Simulation summary

ordered In$_{0.25}$Ga$_{0.75}$P (space group Cm, No. 8), +3.6% biaxial strain in the (100) plane, other dimensions held by PBEsol => mean distance to the nearest neighbour 2.412 Å, shortest distance from P to its first shell of neighbours 2.375 Å, longest distance from P to its first shell of neighbours 2.574 Å
spinel disodium tungstate by PBE => lattice constant a 9.251 Å, density 4.930 g/cm³, mean distance to the nearest neighbour 1.980 Å; vs observed: a = 9.108 Å (spinel)
tantalum monocarbide (space group P6$_3$/mmc, No. 194), started as NiAs type by PBE => volume 12 Å³ per atom; vs observed: TaC (Fm-3m): volume 11.04 Å³/atom (diffraction)
Al2 As3 Ga4 P3 (space group Pm, No. 6) by PET-OMat-S (machine-learned potential) => formation energy -0.4 eV per atom
Nb1 O5 Ta1 (space group P2/m, No. 10) by SevenNet-l3i5 (machine-learned potential) => volume 14 Å³ per atom
Cu3 Se2 Te1 (space group P3m1, No. 156), +3% biaxial strain in the (0001) plane, other dimensions held by PBE => calculated band gap 0.0 eV
Bi1 Cs1 O3 (space group Pm-3m, No. 221) by PET-OMat-S (machine-learned potential) => bulk modulus 82 GPa
Nb2 O8 Ta1 Ti1 (space group Pm, No. 6), +2.4% biaxial strain in the (010) plane by PBE (remark: doubtful) => magnetic moment 0.0 μB per atom
barium dihydride (space group Pnma, No. 62), +1.2% uniaxial strain along [100] by optB88-vdW => energy relative to the unstrained cell 0.352 meV/atom, uniaxial stress, positive in tension 0.512 GPa
cubic diamond (carbon) by r²SCAN+rVV10 => volume 6 Å³ per atom; vs observed: volume 5.67 Å³/atom (313 K, diffraction)
K2NiF4-type distrontium stannate (space group I4/mmm, No. 139), -2.4% biaxial strain in the (100) plane by HSE06@PBE => calculated smallest direct gap 5.266 eV; vs observed: unstrained Sr2SnO4 (Cmce): optical gap 4.6 eV (roughly, at an unstated temperature, by optical absorption)
ordered Ta$_{1.5}$Nb$_{1.5}$Si$_2$ (space group Amm2, No. 38), -0.8% biaxial strain in the (001) plane by r2SCAN => calculated band gap 0.0 eV
C2 Hf4 N3 Ti1 (space group R3m, No. 160), -1.5% uniaxial strain along [0001] by PBEsol => volume 11 Å³ per atom
Ga4N3P (space group P3m1), -4.5% biaxial strain in the (10-10) plane by PBE => volume 13 Å³ per atom
PdGeAs (space group F-43m) by MACE-MPA-0 (machine-learned potential) => volume 19 Å³ per atom
lutetium orthoniobate (space group P2/c, No. 13), on the lattice of InNbO4 by PBEsol (remark: without LO-TO splitting) => highest zone-center phonon 811 cm⁻¹
Al3 Pt5 (space group Pbam, No. 55), +2.4% biaxial strain in the (001) plane, other dimensions held by PBEsol => mean distance to the nearest neighbour 2.611 Å, shortest distance from Pt to its first shell of neighbours 2.582 Å, longest distance from Pt to its first shell of neighbours 3.345 Å
Hf1 S2 Se2 Sn1 (space group P3m1, No. 156) by LDA (remark: doubtful: the gap is so narrow that the bands may be crossed or inverted) => calculated smallest direct gap 0.779 eV
N7 Nb6 Ta1 (space group P-6m2, No. 187), -2.4% biaxial strain in the (0001) plane by MACE-MPA-0 (machine-learned potential) => volume 11 Å³ per atom
YScIn2N4 (space group Pm), +3% biaxial strain in the (001) plane by LAK => calculated smallest direct gap 1.746 eV
Bi4 Ge1 Te7 (space group P-3m1, No. 164), +3% biaxial strain in the (0001) plane by rev-vdW-DF2 => energy relative to the unstrained cell 11.19 meV/atom, mean in-plane stress, positive in tension 1.758 GPa
WSSe (space group R3m), at 1 GPa by PBE+D3(BJ) => change in volume -1.804 %
Co1 Mo1 Re6 (space group P-6m2, No. 187), +3% biaxial strain in the (11-20) plane by MACE-MPA-0 (machine-learned potential) => energy relative to the unstrained cell 37.30 meV/atom, mean in-plane stress, positive in tension 12.87 GPa
cubic CsPbF3 (space group Pm-3m) by PBE+D3(BJ) => calculated band gap 2.8 eV